Calculated properties

Sr$_2$PbSnF$_8$ (strontium lead tin fluoride) in P4mm, on the lattice of Ba2PbSnF8 / PBE+D3 / calculated minimum direct energy gap 3.621 eV
As1 Fe1 Sb1 in Pmn2$_1$, +1% biaxial strain in the (001) plane / GGA-PBE (remark: doubtful: the gap is so narrow that the bands may be crossed or inverted) / calculated minimum direct energy gap 0.281 eV
Al2GeSiO7 in Cm / AM05 / calculated minimum direct energy gap 3.499 eV
CdHfSb$_2$ (cadmium hafnium antimonide) in P3m1 / SCAN / calculated minimum direct energy gap 0.251 eV
B1 Ga1 In2 P4 in Pm / HSE06@PBE / calculated minimum direct energy gap 0.817 eV
Ge2 Se1 Sn1 Te2 in P3m1 / r²SCAN+rVV10 / calculated minimum direct energy gap 0.570 eV
LaLuO$_3$ (lanthanum lutetium oxide) in C2/m / PBE0@PBE / calculated minimum direct energy gap 6.523 eV [experiment: LaLuO3 (Pnma): optical gap = 5.6 eV (at an unstated temperature, on a single crystal)]
ordered InTe$_{0.125}$S$_{0.125}$Se$_{0.75}$ in P3m1 / HSE / calculated minimum direct energy gap 1.014 eV
SiGe in Cm / GGA-PBEsol / calculated minimum direct energy gap 0.898 eV
ordered Ga$_{0.75}$Al$_{0.25}$N in P$\bar{4}$3m / GW (G0W0@PBEsol) / calculated minimum direct energy gap 3.374 eV [experiment: Ga0.75Al0.25N (alloy, P63mc): band gap = 3.95 eV (film, 106 nm, 300 K, spectroscopic ellipsometry)]
VOF3 in P-421m / LDA+U / calculated minimum direct energy gap 3.592 eV
H4MgZnO4 in C2/m, +1.5% uniaxial strain along [010], other dimensions held / HSE06@PBE / calculated minimum direct energy gap 5.326 eV